Computed values

TeBiBr in P3m1
functional: HSE06+D3(BJ)
calculated bandgap energy: 1.59 eV
experiment: band gap = 0.62 eV

FeC2N2S2 in P-1
functional: evGW0@r²SCAN
calculated bandgap energy: 1.39 eV
experiment: FeC2N2S2 (C2/m): band gap = 3.2 eV (powder, diffuse reflectance)

Ga2AlBP4 in Amm2
functional: HLE16
calculated bandgap energy: 1.52 eV

Ba2CuZnGe2 in P-6m2, on the lattice of Ba2CuZnSn2
functional: r²SCAN
remark: doubtful
ħω_p,c: 0.341 eV
c-axis resistivity scaling figure of merit (ρ0λ): 1219 10⁻¹⁶ Ω m²

NbCr3 in Immm
functional: GGA-PBEsol
heat of formation: 0.11 eV/atom

ZrCu2Al in P6_3/mmc
functional: MACE-MPA-0 (machine-learned potential)
VRH shear modulus G: 61.39 GPa
polycrystalline Young's modulus (Hill): 158.9 GPa
elastic stiffness constant C11: 210.7 GPa
elastic stiffness constant C12: 97.28 GPa
elastic stiffness constant C13: 79.63 GPa
elastic stiffness constant C33: 224.2 GPa

HfAu5Al in P4/mmm
functional: SevenNet-0 (machine-learned potential)
remark: doubtful: it relaxed to a cell whose proportions differ from the given one's by over 8%
elastic stiffness constant C44: 13.83 GPa
Poisson's ratio (Voigt–Reuss–Hill average): 0.447
polycrystalline longitudinal sound velocity: 2.935 km s⁻¹
S-wave velocity of the polycrystalline material: 0.907 km s⁻¹
elastic Debye temperature θD: 116.1 K

CdBe4S2Se3 in Imm2
functional: mBEEF
heat of formation: -0.89 eV/atom

Mg4Te3O in P-43m
functional: DFT-LDA
remark: without LO-TO splitting
highest-frequency Γ mode without LO–TO splitting: 406 cm^-1

V2Pd in P4/nmm
functional: r²SCAN
phonon resistivity ρph perpendicular to c at room temperature: 18.68 uOhm cm
ρph(300 K) along c: 66.75 uOhm cm
EPC constant λ: 0.580
electronic mean free path at room temperature: 4.873 nm

Cs2GeP2 in Ibam
functional: r²SCAN
mean atomic volume: 34.7 Å^3/atom

Pt2CuB in P-3m1, on the lattice of Pt2AgB
functional: GGA-PBEsol
nearest-neighbor distance averaged over all atoms: 2.321 angstrom
mean bond length between the Cu site and its 6 nearest neighbours: 2.747 angstrom

Ca2WSe5 in C2
functional: GGA-PBEsol
remark: doubtful
⟨ε∞⟩: 10.80
static refractive index n(0) averaged over directions: 3.287

ordered AlP0.25As0.75 in I-42m
functional: ωB97X
calculated bandgap energy: 6.32 eV

IrPSe in Pmn2_1
functional: PET-OMat-S+D3(BJ) (machine-learned potential)
lowest Γ-point phonon frequency excluding acoustic modes (imaginary reported as negative): 121.4 cm^-1
Tr(κL)/3 at room temperature: 57.50 W/(m·K)
direction-averaged lattice contribution to the thermal conductivity at room temperature with every element isotopically pure: 60.01 W/(m·K)

Mg5ZnS2Te4 in P3m1, +2.4% biaxial strain in the (0001) plane
functional: PET-MAD-S 1.6 (machine-learned potential)
remark: without LO-TO splitting
highest-frequency Γ mode without LO–TO splitting: 369 cm^-1

KMnTe2 in I-4m2
functional: DFT-LDA
mean atomic volume: 29.2 Å^3/atom

Hf2PdCu in P4/mmm
functional: GGA-PBEsol
density of electronic states g(E) within roughly 0.2 eV on either side of the Fermi level: 0.896 states/eV per atom
average Fermi velocity: 3.443 10⁵ m/s
VRH shear modulus G: 38.36 GPa
polycrystalline Young's modulus (Hill): 106.3 GPa
elastic stiffness constant C11: 188.8 GPa
elastic stiffness constant C12: 141.6 GPa

NiTe5 in P2/m
functional: r²SCAN
cell length a: 5.174 angstrom
cell parameter along the b axis: 4.010 angstrom
lattice parameter c: 8.365 angstrom
ρ: 6.665 g/cm3
nearest-neighbor distance averaged over all atoms: 2.682 angstrom
average nearest-neighbor distance around Ni (CN = 6): 2.624 angstrom

A15 Mo3Ir
functional: DFT-LDA
heat of formation: -0.10 eV/atom

Mg2SnZn2O5 in R3m
functional: BEEF-vdW
mean atomic volume: 13.7 Å^3/atom

nickel trialuminide in C2/m, +2% uniaxial strain along [100]
functional: r²SCAN
remark: without LO-TO splitting
highest-frequency Γ mode without LO–TO splitting: 408 cm^-1

MnFe2Si in Fm-3m, +0.8% biaxial strain in the (110) plane
functional: GGA-PBEsol
density of electronic states g(E) within roughly 0.2 eV on either side of the Fermi level: 0.996 states/eV per atom
average Fermi velocity: 1.333 10⁵ m/s
near-EF spin polarization: 98.01 %
maximum spin magnetic moment on a single atom: 2.429 μB
strain energy per atom: 2.005 meV atom⁻¹
average in-plane stress (tensile positive): 3.785 GPa

LaPtZn in P-6m2
functional: PET-OMAD-S (machine-learned potential)
remark: doubtful: it relaxed to a cell whose proportions differ from the given one's by over 8%
elastic stiffness constant C44: 15.37 GPa
Poisson's ratio (Voigt–Reuss–Hill average): 0.447